Experimentally, unstrained AgO4I (I41/a) has an optical gap of 1.69 eV (powder, direct, UV-vis diffuse reflectance). When tetragonal AgO4I in I-42m (biaxially strained by -0.5% in the (001) plane) is calculated with LDA (remark: doubtful: the gap is so narrow that the bands may be crossed or inverted), the calculated band gap is 0.10 eV. We ran HSE06@PBE on 3R-molybdenum disulphide in R3m ([11-20] axis strained uniaxially by +1.2%) and found that its calculated band gap is 1.22 eV. When Mg2AsI in R3m (+3% biaxial strain in the (0001) plane, other dimensions held) is calculated with HSE06@PBE, the calculated band gap is 1.40 eV. Experiment gives unstrained Ta2O5 (Amm2) a band gap of 4.0 eV (powder, diffuse reflectance). When monoclinic tantala in Cm (uniaxial ε_[001] = +4.5%, ε_⊥ = 0) is calculated with HSE06@PBE, the calculated band gap is 4.77 eV. In experiments on unstrained CuI (F-43m), the band gap is 3.0 eV. When wurtzite copper iodide ([0001] axis strained uniaxially by +1.6%) is calculated with B3LYP, the calculated band gap is 2.64 eV. When sinoite (disilicon dinitride oxide) (uniaxial ε_[100] = +2.4%, ε_⊥ = 0) is calculated with HSE06@PBE, the calculated band gap is 6.31 eV. Experimentally, unstrained C (diamond, Fd-3m) has a band gap of 5.4 eV (300 K). When 4H diamond (carbon) ([0001] axis strained uniaxially by +1.6%) is calculated with GW (G₀W₀@PBEsol), the calculated band gap is 5.90 eV. When trigonal Al4ZrC4 in P-3m1 ([1-100] axis strained uniaxially by +2%) is calculated with r2SCAN, the calculated band gap is 0.00 eV. When trigonal Sb2AlP3 in P-3m1 is calculated with LDA, the calculated band gap is 0.00 eV. We ran PW91 on tetragonal CdMn4P4S in I4/mmm and found that its calculated band gap is 0.00 eV. When trigonal Cu2ScAlO4 in P-3m1 (using the Cu2GaAlO4 cell parameters) is calculated with GW (G₀W₀@PBEsol), the calculated band gap is 3.09 eV. When Ba2CaTi3O9 in P-3m1 is calculated with HSE06, the calculated band gap is 3.26 eV. When trigonal AgInAsCl in P3m1 is calculated with HSE06@PBE, the calculated band gap is 1.02 eV. We ran PBE on tetragonal ordered Si2.5Ge0.5C2 in I-4 (biaxially strained by +0.5% in the (001) plane) and found that its calculated band gap is 0.88 eV. When monoclinic HfV3O8 in P2/m is calculated with LDA, the calculated band gap is 0.00 eV. Experimentally, unstrained LaCuOS (tetragonal, P4/nmm) has a band gap of 3.14 eV (direct). We ran HSEsol on LaCuOS in P4/nmm (-1.5% uniaxial strain along [110]) and found that its calculated band gap is 2.80 eV.